DFT results

* Li1 Nb2 O5 (Cmcm, no. 63), (001)-oriented surface: r2SCAN surface energy 0.83 J/m²
* Li1 O4 Ti1 V1 (Imma, no. 74): r2SCAN+U formation energy -2.84 eV per atom
* TcRu3 (P63/mmc): r2SCAN density 12.21 g/cm³, energy above competing phases -20 meV/atom, cohesive energy 6.35 eV/atom, states at Fermi level 0.73 per eV per atom
* half-Heusler MgPtSb (F-43m), (110) surface: r2SCAN work function 4.41 eV
* In1 Pr1 Te2 (R3̄m, no. 166): r2SCAN+rVV10 formation energy -1.16 eV per atom
* SrY2F8 (C2/m): HSE06 calculated band gap 9.86 eV
* VW3 (Fm-3m): linear response in r2SCAN electron-phonon coupling λ in r2SCAN 0.18
* Ge8 Ni1 Th4 (Pmm2, no. 25), (100)-oriented surface, non-spin-polarized: r2SCAN surface energy 1.06 J/m²
* Ti₂ZnN MAX phase, double counting: fixed, bands: pbesol, kelvin: 600: PBEsol+DMFT at 600 K with a fixed double counting, paramagnetic paramagnet's gap by DMFT 0.0 eV, mass enhancement by DMFT 1.17, electronic heat capacity coefficient γ by DMFT, per formula unit 5.7 mJ/(mol K²), paramagnet's largest lasting local moment along one axis by DMFT 0.09 μB, largest instantaneous local moment along one axis by DMFT 1.57 μB
* Ca1 Na1 P1 (F4̄3m, no. 216), (110)-oriented surface: r2SCAN ionization potential 3.94 eV
* uzonite (tetraarsenic pentasulfide): HSE06+D3 volume 23.7 Å³ per atom [measured: volume = 25.17 Å³/atom (diffraction)]
* S7 Y5 (C2/m, no. 12): r2SCAN calculated band gap 0.00 eV
* La2 Li1 O6 Os1 (P2₁/c, no. 14): r2SCAN shear modulus 57 GPa, Young's modulus 146 GPa
* Li3 O4 W1 (P1̄, no. 2): HSE06 calculated least direct gap 2.14 eV
* Ba3Y2O5F2 (I4/mmm): HSE06 calculated band gap 5.22 eV
* hexagonal Laves phase TiFe₂: r2SCAN formation energy -0.21 eV per atom [measured: formation enthalpy = -87.4 kJ/mol (hexagonal, 298 K)]